Computed values

Fe2Ni (Cmme), (110) surface, 3.5 Å film by GGA-PBEsol -> density of states within about 0.2 eV of the Fermi level 1.035 states/eV per atom, spin polarisation near the Fermi level -65.35 %, largest spin moment on one atom 2.689 μB
Ge₁₅SSi₁₆ (R3m) by GGA-PBEsol -> computed gap between filled and empty levels 0.000 eV
kesterite copper zinc silicon selenide by GGA-PBE -> computed widest gap near the Fermi level 0.750 eV, computed gap between filled and empty levels 0.750 eV; vs expt.: Cu2ZnSiSe4 (Pmn21): band gap = 2.35 eV (roughly, a direct gap, at room temperature, by electrolyte electroreflectance, on a single crystal)
CN₂Ta₆ (P312) by GGA-PBE -> density of states within about 0.4 eV of the Fermi level 0.304 states/eV per atom
Ga₂NP(112̄0) surface (P3m1), 7.0 Å thin film by r²SCAN -> electron affinity 4.08 eV
GaLuO₃(001) surface (C2/m), 6.0 Å thin film by GGA-PBEsol -> surface energy 1.42 J/m²
InGaAl3As5 (Cm) by vdW-DF2 -> formation energy -0.53 eV per atom
omeiite (As₂Os) (Pnnm), Ir_Os center, doped at 1 in 8, biaxially strained by +0.5% in the (010) plane by GGA-PBEsol -> lattice constant a 5.455 Å, lattice constant b 6.179 Å, lattice constant c 3.025 Å, mean distance from the doped site to its 6 nearest neighbours 2.487 Å, change in volume per atom -0.041 %
rock-salt scandium phosphide(001) surface, 8.0 Å thin film by BLYP (remark: doubtful) -> work function 3.85 eV
AlIn₂N₄Sc (Cmmm) by GGA-PBE -> density 6.319 g/cm³, lattice constant a 6.439 Å, lattice constant b 12.82 Å, lattice constant c 4.554 Å
Mg₅Se₆Zn (P4/mmm), Ga_Zn center, 1 out of 4 by GGA-PBEsol -> lattice constant a 3.833 Å, lattice constant c 16.33 Å, mean distance from the doped site to its 6 nearest neighbours 2.732 Å, change in volume per atom 0.386 %
InGaAsSb (P3m1), (11-20) surface, 4.4 Å film by PW91 -> electron affinity 3.57 eV
Al₂AsP(112̄0) surface (R3m), 9.9 Å thin film by GGA-PBEsol -> electron affinity 4.73 eV
tungsten disulfide, Vac_W[0] center in a sheet, supercell of 36 atoms by GGA-PBE -> height between the outermost atoms 3.158 Å, mean outward shift of the defect site's first shell of neighbours 0.062 Å, largest shift of a host atom 0.077 Å
BiLi₂NbO₆ (R3̄), P_O center, 8.33% P-doped by GGA-PBE -> mean distance from the doped site to its 3 nearest neighbours 1.993 Å, change in volume per atom 20.36 %
SiGe (C2/c), (001) surface, 8.3 Å film, hydrogen-capped by GGA-PBEsol -> distance between the film's outermost nuclei other than H 6.951 Å, shortest distance between two atoms other than H 2.333 Å
delafossite AgCrO2 (R-3m) by GGA-PBE (remark: not the ground state) -> magnetic moment 0.75 μB per atom
S₂Se₄Sn₃ (P3̄m1), I_Se center (site 1 of 2), 1 out of 16 by LDA -> computed gap between filled and empty levels 0.000 eV
As₂LiSn₂(112̄0) surface (R3̄m), 6.0 Å thin film by GGA-PBEsol -> density of states within about 0.2 eV of the Fermi level 0.248 states/eV per atom
PtS₈SnZr₂ (C2/m), nanosheet, number of layers: 1 by HSE -> ionization energy 6.90 eV
SnGeSSe (Pm), sheet, 2 layers by HSE06@PBE -> computed smallest direct gap 1.622 eV
InGa2Al9N12 (P31m) by HSE06@PBE -> computed band gap 4.02 eV
HgAs2O6 (P-31m) by GGA-PBE -> formation energy -0.97 eV per atom
AsGa₂P (P3m1), P_As[0] center (site 1 of 3), 36-atom supercell, referenced to the pure elements by GGA-PBEsol -> formation energy -0.21 eV
Cl₂Li₅N (R3̄m), Si_N center, 1 out of 4 by WC (remark: doubtful: the moment doesn't fit the electron count, so bands are partly filled on this k-mesh) -> net spin moment of the cell 0.778 μB, largest spin moment on one atom 0.290 μB
NbP₂Ta(010) surface (Imm2), 6.6 Å thin film by HSE (remark: doubtful: the k-mesh, or the interpolation on it, may be too coarse) -> work function 4.95 eV
rock-salt strontium selenide(110) surface, 13.2 Å thin film by rev-vdW-DF2 -> electron affinity 2.59 eV; vs expt.: SrSe (Fm-3m): electron affinity = 1.77 eV (temperature dependence of conductivity and thermionic emission)
Mg₂STe (P3m1) by GGA-PBEsol -> computed widest gap near the Fermi level 1.525 eV, computed gap between filled and empty levels 1.525 eV
Li4NF (I41/a), (001) surface, 4.9 Å film by HSE -> ionization energy 3.01 eV
Zr6Co4GeSi5 (Cm) by GGA-PBE -> density of states within about 0.4 eV of the Fermi level 0.761 states/eV per atom
CsO₆RbSb₂ (Fm3̄m), Ba_Rb center, 1 out of 4 by r²SCAN -> lattice constant a 8.200 Å, mean distance from the doped site to its 12 nearest neighbours 2.840 Å, change in volume per atom 1.349 %
Hf₅N₆Zr (P6̄2m) by PET-MAD-S 1.6 (machine-learned potential) -> shear modulus (Hill average) 177.1 GPa, Young's modulus (Hill average) 416.9 GPa, elastic constant C11 456.3 GPa, elastic constant C12 76.01 GPa, elastic constant C13 90.44 GPa, elastic constant C33 512.4 GPa